compound, space group, system, expt., method, remark, result
L12 Al3Li, -, -, -, r2SCAN, -, calculated band gap 0.0 eV
KTi6O12, C2/m, -, -, r2SCAN, -, bulk modulus 156 GPa
Er2TeSe2, Immm, -, -, r²SCAN+rVV10, -, volume 31 Å³/atom
HfAs2O7, P21, -, -, r2SCAN, -, shear modulus 28 GPa; Young's modulus 69 GPa
thallium silver sulfide (TlAg47S24), Pm, -, -, r²SCANh, -, density 6.75 g/cm³; energy above competing phases 12 meV/atom
PbTlTi2Hf4B10, P3m1, -, -, r2SCAN, -, net moment 0.0 μB/atom
TiYSbO6, P312, -, -, r²SCAN+rVV10, -, "electrons' distance to the next band at their edge 0.76 eV; holes' least distance to the next band, among the states near their edge 0.00 eV; hole mass in the lightest direction 2.16 mₑ; hole mass in the heaviest direction 9.63 mₑ; distance from the holes' edge to the other spin's 0.00 eV; holes' distance to the next band at their edge 0.33 eV"
cesium hafnium sulfide (Cs2HfS4), Pbca, phosphorus substituting for sulfur (P_S), -, "the study of a defect (r²SCAN+rVV10, along one configuration coordinate)", -, room-temperature width of the acceptor's emission band 0.39 eV; defect's Huang-Rhys factor 15.8
magnesium titanium carbide (Mg3Ti2C), P63/mmc, -, -, r2SCAN, -, volume 18 Å³/atom
Th3Y4KAs6Te2, P63/mmc, -, -, r2SCAN, -, bulk modulus 67 GPa
Ba2BO3Br, P-3m1, -, -, r²SCAN+rVV10, -, bulk modulus 52 GPa
lutetium disilicate, Fd-3m, -, "Lu2Si2O7 (C2/m): optical gap 7.15 eV (10 K, exciton peak in synchrotron VUV luminescence excitation)", HSE06, -, calculated band gap 7.0 eV
lanthanum aluminum silicide (LaAlSi), P-6m2, -, -, r2SCAN, -, energy of formation -0.7 eV/atom
Ta3Ru2Hg2, I4/mmm, -, -, r2SCAN, -, volume 18 Å³/atom
intermetallic Ti2TcAl (110) surface, Cmcm, -, -, r2SCAN, -, work function 4.1 eV
Na2TaW5N8, P63/mmc, (0001) surface, -, RPBE, -, adsorption energy of O by RPBE 1.31 eV
LiLa3SnTe3, P21/m, (001) surface, -, r2SCAN, -, surface energy 0.2 J/m2
Ca2LiICl4, P-1, -, -, r2SCAN, -, density 2.40 g/cm³; energy above competing phases 37 meV/atom; cohesive energy 3.90 eV/atom
intermetallic Pd12Cu3Sn4, I-43d, -, -, r2SCAN, -, net moment 0.0 μB/atom
ScGaSiO5, Pnma, -, -, r2SCAN, -, density 3.77 g/cm³; energy above competing phases 48 meV/atom; cohesive energy 6.19 eV/atom
Ag2GeS3, P21/c, -, "Ag2GeS3 (orthorhombic, Cmc21): density 4.828 g/cm³ (calculated from lattice parameters, X-ray)", r²SCAN+rVV10, -, density 4.74 g/cm³; energy above competing phases 19 meV/atom; cohesive energy 3.55 eV/atom
α-titanium(II) oxide, C2/m, -, -, r2SCAN, the magnetic order is undecided, largest atomic moment 0.23 μB; magnetisation 0.00 T; size of the spin polarisation at Fermi level 0.00 %; lead of parallel spins over the best other order -3 meV per magnetic atom
cesium scandium telluride (CsScTe2), R-3m, -, -, "r²SCAN+rVV10, at 300 K with vibrations", -, volume at 300 K with vibrations by r2SCAN 35.95 Å³ per atom
chromium tin fluoride (CrSnF7), P21/c, -, -, r2SCAN, -, bulk modulus 31 GPa
copper nickel silicide (Cu2NiSi), Cmce, -, -, r2SCAN, -, density 7.84 g/cm³; energy above competing phases 73 meV/atom; cohesive energy 4.48 eV/atom; states at Fermi level 0.44 per eV per atom
Ba32Ga12O, P1, -, -, r²SCAN+rVV10, -, largest atomic moment 0.31 μB; magnetisation 0.01 T; size of the spin polarisation at Fermi level 68 %; lead of parallel spins over the best other order 14 meV per magnetic atom
Ag2HgGeSe3S, Cm, (001) surface, -, r²SCAN+rVV10, -, surface energy 0.4 J/m2
Cd2GeTe4, I-4, -, -, r²SCANh, -, calculated band gap 1.4 eV
bismuth hafnium zirconium oxide (BiHf7Zr8O32), Cmm2, start: r²SCAN, -, GW (G₀W₀@r²SCAN), -, calculated band gap 2.7 eV
manganese scandium titanium oxide (Mn5Sc3Ti4O16), Pm, -, -, r2SCAN, -, volume 12 Å³/atom
magnesium beryllium telluride (MgBeTe2), I-42d, -, -, HSE06, -, calculated least direct gap 2.87 eV
radium hafnium nitride (RaHfN2), I-42d, -, -, r2SCAN, -, volume 20 Å³/atom